Computed values

Cu2ZnSnS4 (space group I-4) / GGA-PBEsol / lattice parameter a 5.386 Å / lattice parameter c 10.76 Å [experiment: a = 5.425, c = 10.867 Å (powder X-ray diffraction)]
ZrW2 (space group I41/amd), under -2.4% of biaxial strain in the (001) plane / GGA-PBE / lattice parameter a 5.283 Å / lattice parameter c 7.856 Å